Calculated properties

DFT-r2SCAN predicts that LaTaON2 (Imma) has a theoretical density of 9.17 g/cm3, an energy relative to competing phases of 48 meV/atom and a cohesive energy per atom of 7.06 eV atom⁻¹.

DFT-r2SCAN predicts that half-Heusler MgCuBi (F-43m) has a ρ(300 K) of 18 μΩ-cm.

r2SCAN+rVV10 gives Y3Rh2Si3 (Cmcm) a charge-current spin polarization P_j (majority spin positive) of 0.0 %, an rms group velocity of electrons at the Fermi energy of 2.82 10⁵ m/s, a smallest principal value of the plasma frequency tensor of 1.88 eV, a ρλ product of 28.1 10⁻¹⁶ Ω m², a ρλ along the best axis of 19.7 10⁻¹⁶ Ω m² and a highest ρλ among the transport axes of 39.0 10⁻¹⁶ Ω m².

DFT-r2SCAN predicts that CsV3O6(TeO3)2 (P6_3) has a theoretical density of 4.68 g/cm3, an energy relative to competing phases of 4 meV/atom and a cohesive energy per atom of 5.00 eV atom⁻¹.

DFT-PBEsol predicts that MgNb2O5 (Cmcm) has an enthalpy of formation of -2.6 eV atom⁻¹.

DFT-r2SCAN predicts that CdSb2O6 (P-31m) has a theoretical density of 6.49 g/cm3, an energy relative to competing phases of -47 meV/atom and a cohesive energy per atom of 4.12 eV atom⁻¹.

DFT-r2SCAN predicts that Lu2Ni2Al (Immm) has a theoretical density of 9.39 g/cm3, an energy relative to competing phases of -14 meV/atom, a cohesive energy per atom of 4.89 eV atom⁻¹ and a DOS at the Fermi level of 0.53 per eV per atom.

DFT-HSE06 predicts that cubic perovskite RbCaF3 has a calculated energy band gap of 8.7 eV. Measurements on it find a band gap of 10.9 eV.

DFT-r2SCAN gives Ni2In3 (P-3m1) a volume of 18 A^3/atom. Experimentally, Ni2In3 (P-3m1) has a volume of 17.65 Å³/atom (diffraction).

DFT-r2SCAN gives ordered K0.5Na0.5TmPb2 (P4/mmm) (remark: 4f moments left out) a maximum on-site magnetic moment of 0.11 Bohr magnetons, a saturation magnetic polarisation J_s of 0.01 T, a Fermi-level spin polarization magnitude of 0.0 % and an energy of the lowest non-ferromagnetic order relative to the ferromagnetic state of 9 meV per magnetic atom.

DFT-r2SCAN predicts that the (01-11) surface of hexagonal La2O3 (P-3m1) has an E_vac − E_VBM of 5.0 eV.

DFT-r2SCAN predicts that KLiO (Cmce) has an average electron effective mass of 0.48 m0.

r2SCAN+rVV10 predicts that ZrNb2AsTe3 (P2_1/m) has a volume of 26 A^3/atom.

DFT-HSE06 predicts that Ba2BeF6 (Fm-3m) has a calculated energy band gap of 8.9 eV.

DFT-r2SCAN predicts that PtBeSi (Pnma) has a volume of 13 A^3/atom.

DFT-r2SCAN gives NaTiO(BO3) (Pnma) an enthalpy of formation of -2.7 eV atom⁻¹.